Formula & Space group & Case & Theory & Mean atomic volume [Å^3/atom] & measured \\
\hline
RuNi5Cu2 & P-6m2 & at 10 GPa & SOGGA & 10.6 & - \\
Pd$_8$CuAuIn$_6$ & #139 & -1% [100] uniaxial strain & PET-OMat-S (machine-learned potential) & 17.3 & - \\
La$_2$FeAlSe$_6$ & #225 & - & PBEsol & 22.3 & - \\
PtIr$_3$Al$_4$ & #229 & - & OFR2 & 13.6 & - \\
Cu$_2$MgCl$_4$ & #39 & - & PBEsol & 21.6 & - \\
C$_4$H$_6$Cl$_{10}$Ge$_4$ & #2 & -1% [010] uniaxial strain & MACE-MPA-0+D3(BJ) (machine-learned potential) & 20.8 & - \\
SrCaNI & #166 & - & PET-OMat-S (machine-learned potential) & 25.3 & - \\
AlB4NP4 & R3m & at 5 GPa & PBEsol & 11.2 & - \\
Nb$_2$TaMo & #225 & - & r²SCAN & 17.3 & - \\
CaHfNa$_{2}$Te$_{4}$ & P2/m, monoclinic & +2% biaxial strain in the (010) plane & PET-MAD-S 1.6+D3(BJ) (machine-learned potential) & 30.3 & - \\
Lu$_8$O$_8$H$_7$F & #160 & - & PBEsol & 11.6 & - \\
RuN$_3$O$_3$Br & #186 & - & rVV10 & 18.5 & - \\
CsTlZn2P2 & P-3m1 & - & PET-OMat-S (machine-learned potential) & 26.7 & - \\
Ag$_2$Te$_2$S & #12 & -1.5% [010] uniaxial strain & PET-OMat-S (machine-learned potential) & 27.8 & - \\
β1-Cu3Al & Fm-3m & -0.5% uniaxial strain along [111] & PBEsol & 12.1 & - \\
Hf5Se4 & I4/m & - & r²SCAN & 21.1 & - \\
NbMoS4 & R3m & at 4.5 GPa & rev-vdW-DF2 & 17.0 & - \\
Ta$_3$Ni$_4$ & #139 & biaxial ε$_∥$ = -0.8%, (110) plane & r²SCAN & 13.5 & - \\
Nb$_2$Ga & #139 & - & HSE06 & 17.0 & - \\
C$_6$Al$_2$Cl$_{10}$N$_2$S$_4$ & #2 & +2% [001] uniaxial strain & r2SCAN+D3(BJ) & 21.9 & unstrained C6Al2Cl10N2S4 (P-1): volume 22.63 Å³/atom (293 K, diffraction) \\
Hf$_7$Ru & #139 & - & r²SCAN & 20.5 & - \\
β-acetonitrile (C2H3N) & Cmc21 & at 4 GPa & SevenNet-0+D3(BJ) (machine-learned potential) & 7.9 & C2H3N (Cmc21) at ambient pressure: volume 10.74 Å³/atom (206 K, diffraction) \\
S & #221 & under an applied pressure of 1.5 GPa & HSE06 & 16.0 & S (Fddd) at ambient pressure: volume 25.78 Å³/atom (diffraction) \\
tetragonal TaRu & - & biaxial ε$_∥$ = -1%, (100) plane & r²SCAN & 15.6 & unstrained TaRu (P4/mmm): volume 15.37 Å³/atom (diffraction) \\